Computed values

| Compound | Space group | System | Method | Remark | Result | observed |
|---|---|---|---|---|---|---|
| SnInMg2Sr (100) | #107 | slab thickness = 11.7 Å | r2SCAN+SOC | doubtful: it includes the strain energy of another functional's geometry | surface energy 0.83 J/m² | - |
| AlHf4P (100) | #97 | slab thickness = 13.1 Å | DFT-r2SCAN | - | density of states within about 0.2 eV of the Fermi energy 0.519 states/eV per atom | - |
| AlGa6Sb7 | #146 | neutral Sb vacancy (V_Sb) (site 3 of 3), periodic cell with 28 atoms | optB88-vdW | - | computed highest occupied to lowest unoccupied eigenvalue gap 0.000 eV | - |
| Cu2Co5 (100) | #71 | slab thickness = 6.2 Å | DFT-r2SCAN | - | work function Φ 4.38 eV | - |
| Sb2S3 | #2 | - | r2SCAN+D3(BJ) | - | V/N 28.2 A^3/atom | Sb2S3 (Pnma): volume 24.37 Å³/atom (diffraction) |
| ordered Mg0.4Cd0.6S0.8Te0.2 (11-20) | #160 | slab thickness = 8.3 Å | PET-OMat-S (machine-learned potential) | - | surface energy 0.32 J/m² | - |
| SnGe2Si4 | R3m | neutral Si vacancy (site 2 of 8), 42-atom cell, from the pure elements | PET-MAD-S 1.6 (machine-learned potential) | - | ΔEf 1.29 eV | - |
| PdRh3 (110) | #123 | slab thickness = 7.6 Å | GAM | - | work function Φ 4.88 eV | - |
| Ga2Ni3La2 | #11 | neutral antisite Ni on the Ga sublattice (Ni_Ga), 28-atom cell, chemical potentials of the pure elements | optPBE-vdW | doubtful: it includes the strain energy of another functional's geometry | ΔEf 0.69 eV | - |
| CrCu2S4 | - | 2D sheet | DFT-HSE06 | - | computed largest energy gap near the Fermi level 1.265 eV; computed highest occupied to lowest unoccupied eigenvalue gap 1.265 eV | - |
| Li2RaSiS4 | I-42m | neutral S-on-Si antisite, 32-atom cell, from the pure elements | DFT-HSE06 | doubtful: it includes the strain energy of another functional's geometry | ΔEf 5.58 eV | - |
| Nb2Pt3S8Se2 | P-3m1 | neutral Se vacancy, 45-atom cell, from the pure elements | rMS-RPBEl | doubtful: it includes the strain energy of another functional's geometry | ΔEf 1.03 eV | - |